Computed values

Q: What does LDA (VWN) give for trigonal HgMg<sub>2</sub>S<sub>3</sub> in P3m1?
A: The computed lowest direct bandgap is 0.954 eV.

Task: estimate the PBEsol result for ZnO in F-43m (at 2 GPa).
Answer: computed lowest direct bandgap 0.597 eV
In the lab, ZnO (zinc blende, F-43m) at ambient pressure shows a band gap of 3.27 eV.

Q: What does HSE06@PBE give for tetragonal Cd<sub>2</sub>PbS<sub>3</sub> in I-4m2?
A: The computed lowest direct bandgap is 1.948 eV.

Q: What does HSE06 give for half-Heusler TiCoSb in F-43m?
A: The computed lowest direct bandgap is 2.557 eV.

Q: What does PBEsol give for delafossite CuGaO2 in R-3m (+1% biaxial strain in the (0001) plane)?
A: The computed lowest direct bandgap is 1.600 eV.
Experiment gives unstrained CuGaO2 (Pna21) a band gap of 1.47 eV (powder, diffuse reflectance absorption edge).

Task: estimate the PBEsol result for KYS2 in R-3m (at 4 GPa).
Answer: computed lowest direct bandgap 2.689 eV

Task: estimate the PBEsol result for hexagonal lithium borocarbide in P6<sub>3</sub>/mmc (uniaxial strain ε = +0.5% along [1-100]).
Answer: computed lowest direct bandgap 1.349 eV

Q: What does HSE06@PBE give for antifluorite lithium selenide ((001) biaxial strain, ε<sub>∥</sub> = +1.5%, ε<sub>⊥</sub> = 0)?
A: The computed lowest direct bandgap is 4.246 eV.